DFT results

compound & space group & system & functional & remark & top zone-centre optical mode [1/cm] & expt. \\
\hline
TaSe2 & - & nanosheet & DFT (PBE) & without LO-TO splitting & 258 & - \\
hcp Co & #194 & (0001) in-plane biaxial strain of -3% & DFT (PBE) & without LO-TO splitting & 235 & - \\
trigonal In3PAsSb & #156 & - & PET-OMAD-S (machine-learned potential) & without LO-TO splitting & 301 & - \\
Cu2O & Pn-3m & -0.75% biaxial strain in the (001) plane & rigid-ion Morse (force field) & without LO-TO splitting & 713 & unstrained Cu2O (cuprite, Pn-3m): highest zone-centre phonon 605 cm⁻¹ (single crystal, infrared reflectance with Kramers-Kronig transformation) \\
monoclinic ordered W0.75Mo0.25Si2 & #10 & - & PET-OMat-S (machine-learned potential) & without LO-TO splitting & 429 & - \\
cubic ordered Si0.375Ge0.625 & #215 & (001) in-plane biaxial strain of +1% & GFN1-xTB (tight binding) & without LO-TO splitting & 321 & - \\
wurtzite CuCl & P63mc & +1.6% uniaxial strain along [1-100], other dimensions held & DFT (PBE) & without LO-TO splitting & 238 & unstrained CuCl (F-43m): highest zone-centre phonon 166 cm⁻¹ (4.2 K, inelastic neutron scattering) \\
SnS & - & nanosheet & DFT (PBE) & without LO-TO splitting & 292 & - \\
wurtzite InAs & - & (0001) in-plane biaxial strain of +3% & GFN1-xTB (tight binding) & without LO-TO splitting & 222 & InAs (P63mc): highest zone-centre phonon 217.2 cm⁻¹ (nanostructure, 78 K, Raman scattering) \\
trigonal ordered In0.5Ga0.5S0.75Se0.25 & #156 & - & PBE+D3(BJ) & without LO-TO splitting & 326 & - \\
cubic Pb2AlTaO6 & #225 & fixed Ba2AlTaO6 cell & r²SCAN+rVV10 & without LO-TO splitting & 789 & - \\
ZrNbN2 & P-6m2 & - & MACE-MPA-0 (machine-learned potential) & without LO-TO splitting & 620 & - \\